RbSnF3 (P21/c): calculated and measured properties

Volume: experiment: 20.64 Å³/atom (296 K, diffraction) | calculated: DFT-r2SCAN 20.5 Å³/atom